DFT results

9R-ZnS was studied in r²SCAN, where its elastic stiffness constant C13 equals 44.99 GPa, its elastic stiffness constant C33 equals 149.8 GPa, its elastic stiffness constant C44 equals 30.08 GPa, its Hill-averaged Poisson ratio equals 0.304, its longitudinal sound speed in the polycrystalline material equals 5.514 km/s and its polycrystalline transverse sound velocity equals 2.928 km/s. As measured, ZnS (F-43m) has a transverse speed of sound of 2.78 km/s (from the shear modulus and density). As measured, ZnS (phase not stated) has a Poisson's ratio of 0.29 (CVD). As measured, ZnS (sphalerite, F-43m) has a longitudinal speed of sound of 5.31 km/s.

CsCuSe (P63/mmc, no. 194) was studied in GGA-PBEsol, where its elastic stiffness constant C13 equals 15.19 GPa, its elastic stiffness constant C33 equals 60.65 GPa, its elastic stiffness constant C44 equals 16.89 GPa, its median optical transition energy equals 3.841 eV, its Hill-averaged Poisson ratio equals 0.258 and its longitudinal sound speed in the polycrystalline material equals 3.527 km/s.

Within GGA-PBEsol, Ta4Fe2NiPtSn4 (I-4, no. 82) is found to have an elastic stiffness constant C13 of 117.3 GPa, an elastic stiffness constant C33 of 303.2 GPa, an elastic stiffness constant C44 of 78.76 GPa, a Hill-averaged Poisson ratio of 0.300, a longitudinal sound speed in the polycrystalline material of 4.886 km/s and a polycrystalline transverse sound velocity of 2.614 km/s.

HfTaNb (P3m1, no. 156) was studied in r²SCAN, where its elastic stiffness constant C13 equals 103.2 GPa, its elastic stiffness constant C33 equals 241.2 GPa, its elastic stiffness constant C44 equals 51.47 GPa, its Hill-averaged Poisson ratio equals 0.363, its longitudinal sound speed in the polycrystalline material equals 4.072 km/s and its polycrystalline transverse sound velocity equals 1.886 km/s.

TaZnAl2 (I4/mmm) was studied in BLYP, where its elastic stiffness constant C13 equals 55.76 GPa, its elastic stiffness constant C33 equals 223.4 GPa, its elastic stiffness constant C44 equals 75.87 GPa, its Hill-averaged Poisson ratio equals 0.235, its longitudinal sound speed in the polycrystalline material equals 5.320 km/s and its polycrystalline transverse sound velocity equals 3.130 km/s.

LaHfPO6 (P312, no. 149) was studied in GGA-PBEsol, where its elastic stiffness constant C13 equals 101.3 GPa, its elastic stiffness constant C33 equals 194.0 GPa, its elastic stiffness constant C44 equals 59.31 GPa, its Hill-averaged Poisson ratio equals 0.327, its longitudinal sound speed in the polycrystalline material equals 6.144 km/s and its polycrystalline transverse sound velocity equals 3.114 km/s.

HfMn2Ni9 (P4/mmm, no. 123) was studied in GGA-PBEsol, where its elastic stiffness constant C13 equals 161.8 GPa, its elastic stiffness constant C33 equals 279.2 GPa, its elastic stiffness constant C44 equals 133.2 GPa, its highest spin moment of any atom equals 3.164 Bohr magnetons, its Hill-averaged Poisson ratio equals 0.290 and its longitudinal sound speed in the polycrystalline material equals 5.756 km/s.

Fe3Al2Si (P-3m1, no. 164) was studied in GGA-PBEsol, where its elastic stiffness constant C13 equals 107.9 GPa, its elastic stiffness constant C33 equals 421.4 GPa, its elastic stiffness constant C44 equals 116.7 GPa, its highest spin moment of any atom equals 0.369 Bohr magnetons, its Hill-averaged Poisson ratio equals 0.248 and its longitudinal sound speed in the polycrystalline material equals 7.851 km/s.

AgAlGeSe4 (I-4) was studied in DFT-LDA, where its elastic stiffness constant C13 equals 38.27 GPa, its elastic stiffness constant C33 equals 60.57 GPa, its elastic stiffness constant C44 equals 28.74 GPa, its Hill-averaged Poisson ratio equals 0.304, its longitudinal sound speed in the polycrystalline material equals 3.695 km/s and its polycrystalline transverse sound velocity equals 1.961 km/s.

TaCu2 (I4/mmm) was studied in r²SCAN, where its elastic stiffness constant C13 equals 169.2 GPa, its elastic stiffness constant C33 equals 190.6 GPa, its elastic stiffness constant C44 equals 113.0 GPa, its Hill-averaged Poisson ratio equals 0.376, its longitudinal sound speed in the polycrystalline material equals 4.437 km/s and its polycrystalline transverse sound velocity equals 1.978 km/s.

Pb3CdTe4 (R-3m) was studied in r²SCAN+rVV10, where its elastic stiffness constant C13 equals 37.18 GPa, its elastic stiffness constant C33 equals 67.45 GPa, its elastic stiffness constant C44 equals 23.84 GPa, its Hill-averaged Poisson ratio equals 0.321, its longitudinal sound speed in the polycrystalline material equals 3.034 km/s and its polycrystalline transverse sound velocity equals 1.557 km/s.

Ir2Pt (P-3m1) was studied in r²SCAN, where its elastic stiffness constant C13 equals 201.6 GPa, its elastic stiffness constant C33 equals 557.3 GPa, its elastic stiffness constant C44 equals 143.5 GPa, its Hill-averaged Poisson ratio equals 0.294, its longitudinal sound speed in the polycrystalline material equals 4.933 km/s and its polycrystalline transverse sound velocity equals 2.666 km/s.

Within GGA-PBEsol, Li3AcAs2 (P-3m1) is found to have an elastic stiffness constant C13 of 22.93 GPa, an elastic stiffness constant C33 of 116.1 GPa, an elastic stiffness constant C44 of 40.09 GPa, a Hill-averaged Poisson ratio of 0.199, a longitudinal sound speed in the polycrystalline material of 4.309 km/s and a polycrystalline transverse sound velocity of 2.643 km/s.

Within GGA-PBEsol, GdYIn2Al4 (P4/mmm, no. 123) is found to have an elastic stiffness constant C13 of 34.54 GPa, an elastic stiffness constant C33 of 142.9 GPa, an elastic stiffness constant C44 of 57.50 GPa, a highest spin moment of any atom of 6.973 Bohr magnetons, a Hill-averaged Poisson ratio of 0.193 and a longitudinal sound speed in the polycrystalline material of 4.990 km/s.

Within r²SCAN, CdGe2 (R-3m, no. 166) is found to have an elastic stiffness constant C13 of 37.86 GPa, an elastic stiffness constant C33 of 85.98 GPa, an elastic stiffness constant C44 of 7.83 GPa, a Hill-averaged Poisson ratio of 0.354, a longitudinal sound speed in the polycrystalline material of 3.518 km/s and a polycrystalline transverse sound velocity of 1.671 km/s.

Ni3Ga (I4/mmm, no. 139) was studied in GGA-PBEsol, where its elastic stiffness constant C13 equals 189.9 GPa, its elastic stiffness constant C33 equals 243.3 GPa, its elastic stiffness constant C44 equals 126.4 GPa, its Hill-averaged Poisson ratio equals 0.337, its longitudinal sound speed in the polycrystalline material equals 5.757 km/s and its polycrystalline transverse sound velocity equals 2.854 km/s.

HfZrIr2Co2In2 (P-4m2, no. 115) was studied in GGA-PBEsol, where its elastic stiffness constant C13 equals 160.4 GPa, its elastic stiffness constant C33 equals 247.4 GPa, its elastic stiffness constant C44 equals 99.15 GPa, its highest spin moment of any atom equals 0.987 Bohr magnetons, its Hill-averaged Poisson ratio equals 0.333 and its longitudinal sound speed in the polycrystalline material equals 4.681 km/s.

Pt2Cu2Mn (R-3m) was studied in r²SCAN (remark: not the ground state), where its elastic stiffness constant C13 equals 118.3 GPa, its elastic stiffness constant C33 equals 291.0 GPa, its elastic stiffness constant C44 equals 55.45 GPa, its highest spin moment of any atom equals 3.827 Bohr magnetons, its Hill-averaged Poisson ratio equals 0.332 and its longitudinal sound speed in the polycrystalline material equals 4.483 km/s.

ZnMnSi (P4/nmm, no. 129) was studied in r²SCAN (remark: not the ground state), where its elastic stiffness constant C13 equals 73.31 GPa, its elastic stiffness constant C33 equals 270.3 GPa, its elastic stiffness constant C44 equals 41.58 GPa, its highest spin moment of any atom equals 2.373 Bohr magnetons, its Hill-averaged Poisson ratio equals 0.280 and its longitudinal sound speed in the polycrystalline material equals 5.781 km/s.

Within GGA-PBEsol, AuAlS2 (P42/m, no. 84) (remark: doubtful: it relaxed to a cell whose proportions differ from the given one's by over 8%) is found to have an elastic stiffness constant C13 of 8.51 GPa, an elastic stiffness constant C33 of 73.19 GPa, an elastic stiffness constant C44 of 6.34 GPa, a Hill-averaged Poisson ratio of 0.245, a longitudinal sound speed in the polycrystalline material of 2.205 km/s and a polycrystalline transverse sound velocity of 1.282 km/s.

Within GGA-PBEsol, Zn2STe (I-42d, no. 122) is found to have an elastic stiffness constant C13 of 51.08 GPa, an elastic stiffness constant C33 of 86.29 GPa, an elastic stiffness constant C44 of 40.08 GPa, a Hill-averaged Poisson ratio of 0.301, a longitudinal sound speed in the polycrystalline material of 4.410 km/s and a polycrystalline transverse sound velocity of 2.353 km/s.

Within r²SCAN, LiZn2AlSe4 (I-4, no. 82) is found to have an elastic stiffness constant C13 of 42.67 GPa, an elastic stiffness constant C33 of 76.12 GPa, an elastic stiffness constant C44 of 33.35 GPa, a Hill-averaged Poisson ratio of 0.297, a longitudinal sound speed in the polycrystalline material of 4.465 km/s and a polycrystalline transverse sound velocity of 2.401 km/s.

Within r²SCAN, Ti2PtNiGe2 (R3m, no. 160) is found to have an elastic stiffness constant C13 of 101.5 GPa, an elastic stiffness constant C33 of 289.3 GPa, an elastic stiffness constant C44 of 72.79 GPa, a Hill-averaged Poisson ratio of 0.297, a longitudinal sound speed in the polycrystalline material of 5.583 km/s and a polycrystalline transverse sound velocity of 3.002 km/s.

Within GGA-PBEsol, KYbSe2 (P63/mmc, no. 194) is found to have an elastic stiffness constant C13 of 22.23 GPa, an elastic stiffness constant C33 of 71.53 GPa, an elastic stiffness constant C44 of 24.43 GPa, a Hill-averaged Poisson ratio of 0.240, a longitudinal sound speed in the polycrystalline material of 3.666 km/s and a polycrystalline transverse sound velocity of 2.144 km/s.

MgRh2CoC (P4/mmm, no. 123) was studied in r²SCAN, where its elastic stiffness constant C13 equals 116.0 GPa, its elastic stiffness constant C33 equals 294.7 GPa, its elastic stiffness constant C44 equals 83.76 GPa, its highest spin moment of any atom equals 1.169 Bohr magnetons, its Hill-averaged Poisson ratio equals 0.281 and its longitudinal sound speed in the polycrystalline material equals 6.419 km/s.

Within r²SCAN, Nb2Ga (I4/mmm, no. 139) is found to have an elastic stiffness constant C13 of 113.4 GPa, an elastic stiffness constant C33 of 275.5 GPa, an elastic stiffness constant C44 of 57.91 GPa, a Hill-averaged Poisson ratio of 0.325, a longitudinal sound speed in the polycrystalline material of 5.575 km/s and a polycrystalline transverse sound velocity of 2.842 km/s.

Within GGA-PBEsol, Mo2IrO6 (P-3m1, no. 164) (remark: not the ground state) is found to have an elastic stiffness constant C13 of 206.6 GPa, an elastic stiffness constant C33 of 485.5 GPa, an elastic stiffness constant C44 of 151.3 GPa, a highest spin moment of any atom of 1.293 Bohr magnetons, a Hill-averaged Poisson ratio of 0.348 and a longitudinal sound speed in the polycrystalline material of 6.821 km/s.

ZrNi7 (P-6m2, no. 187) was studied in GGA-PBEsol, where its elastic stiffness constant C13 equals 141.9 GPa, its elastic stiffness constant C33 equals 347.6 GPa, its elastic stiffness constant C44 equals 60.88 GPa, its highest spin moment of any atom equals 0.293 Bohr magnetons, its Hill-averaged Poisson ratio equals 0.349 and its longitudinal sound speed in the polycrystalline material equals 5.704 km/s.

Within HSE, NbAg2 (P6/mmm, no. 191) (on the lattice of NbCu2) is found to have an elastic stiffness constant C13 of 211.3 GPa, an elastic stiffness constant C33 of 772.0 GPa, an elastic stiffness constant C44 of 93.17 GPa, a Hill-averaged Poisson ratio of 0.333, a longitudinal sound speed in the polycrystalline material of 6.970 km/s and a polycrystalline transverse sound velocity of 3.486 km/s.

Within GGA-PBEsol, kotulskite (PdTe) is found to have an elastic stiffness constant C13 of 86.08 GPa, an elastic stiffness constant C33 of 174.2 GPa, an elastic stiffness constant C44 of 21.27 GPa, a Hill-averaged Poisson ratio of 0.405, a longitudinal sound speed in the polycrystalline material of 4.011 km/s and a polycrystalline transverse sound velocity of 1.603 km/s.

Within r²SCAN, MnSi2 (P4/mmm, no. 123) is found to have an elastic stiffness constant C13 of 114.6 GPa, an elastic stiffness constant C33 of 391.4 GPa, an elastic stiffness constant C44 of 116.2 GPa, a Hill-averaged Poisson ratio of 0.255, a longitudinal sound speed in the polycrystalline material of 8.352 km/s and a polycrystalline transverse sound velocity of 4.789 km/s.

Mg6SnSSe6 (R3m, no. 160) was studied in r²SCAN, where its elastic stiffness constant C13 equals 38.21 GPa, its elastic stiffness constant C33 equals 125.9 GPa, its elastic stiffness constant C44 equals 44.45 GPa, its Hill-averaged Poisson ratio equals 0.236, its longitudinal sound speed in the polycrystalline material equals 5.294 km/s and its polycrystalline transverse sound velocity equals 3.113 km/s.